- MgZnAl4O8 (space group F-43m): DFT (PBE) static εr 8.9
- Hg2Te3Zn, (010) film, ~13 Å thick ({110} of the parent cubic lattice): DFT (PBEsol) ionization potential (IP) 4.83 eV
- MnP-type TeZr (space group Pnma), (100) surface plane, 7.4 Å thick film: MACE-MPA-0 (machine-learned potential) E_surf 0.85 J m-2
- ferroelectric LiTaO3 (space group R3c), (11-20) surface, 5.2 Å film: HSE06 hybrid DFT ionization potential (IP) 7.37 eV
- tetragonal AgBe4Li3P4 (space group I4mm): DFT (PBE) (remark: doubtful) hole effective mass (harmonic mean over directions) 0.325 m0
- Si5C (space group I-4m2), (100) surface, 5.4 Å film, hydrogen-capped: DFT (PBEsol) CBM depth below vacuum 3.90 eV
- B1 HK: DFT (PBEsol) enthalpy of formation -0.22 eV/atom; vs measured: formation enthalpy -57.74 kJ/mol (powder, 298.15 K, National Bureau of Standards evaluation of thermochemical measurements)
- monoclinic Cd3MgS2Se2 (space group Cm): HSE06@PBE computed electronic band gap 1.90 eV
- tetragonal Ba4NbO12Sc2Ta (space group I4/mmm): DFT-LDA enthalpy of mixing ΔH_mix from the P4/mmm end members Ba2ScTaO6 and Ba2ScNbO6 0.023 meV atom⁻¹
- TaMoS2Se2 (space group P-6m2): DFT-LDA DOS within ~0.4 eV of EF 0.450 states/eV per atom
- HfTi4N5 (space group R-3m), neutral N vacancy (site 1 of 3), 40-atom cell, from the pure elements: r2SCAN meta-GGA (remark: doubtful) E_f 3.23 eV
- hexagonal In2SSe (space group P63mc), sheet, thickness of 3 layers: r2SCAN+D3(BJ) energy of cleavage 0.26 J m-2
- monoclinic Ca4GeSn3Sr4 (space group Pm): HSE06 hybrid DFT computed electronic band gap 0.65 eV
- orthorhombic Ag3CdSnZn3 (space group Pmm2), Sb_{Sn} defect, 1 in every 4 substituted: DFT (PBEsol) substitutional energy 0.26 eV
- Li2GeSe3 (space group Cc): DFT (PBE) volume per atom 24.4 A^3/atom
- SnGe2N4 (space group P21/m): PBE+D3 (remark: doubtful: it includes the strain energy of another functional's geometry) enthalpy of formation 0.13 eV/atom
- tetragonal GaInN2 (space group I-42d): MACE-MPA-0 (machine-learned potential) enthalpy of formation -0.22 eV/atom
- tetragonal AsBIn2P2 (space group I-4m2), neutral As_{B} defect, 30-atom supercell: DFT (PBE) (remark: doubtful) DOS within ~0.4 eV of EF 0.228 states/eV per atom
- CrVO4-type PVO4 (space group Cmcm): revTPSS (remark: not the ground state) total magnetic moment per atom 0.33 μ_B/atom
- monoclinic NbO5V (space group Cm), (010) surface plane, 7.4 Å thick film: RPBE computed lowest direct bandgap 2.006 eV
- orthorhombic CuNi2Sn (space group Ama2): DFT (PBEsol) enthalpy of formation -0.15 eV/atom
- rhombohedral NTe2TiZr (space group R3m), sheet, thickness of 3 layers: DFT-LDA (remark: doubtful) E_vac − EF 4.70 eV
- wurtzite InP (space group P63mc), (10-10) surface plane, 3.6 Å thick film: HSE06@PBE computed lowest direct bandgap 2.503 eV; vs measured: InP (P63mc): band gap 1.42 eV (nanostructure, 300 K, photoluminescence)
- orthorhombic B4NbW3 (space group Amm2), N_{B} defect (site 3 of 3), 1 in every 12 substituted: vdW-DF-cx DOS within ~0.4 eV of EF 0.369 states/eV per atom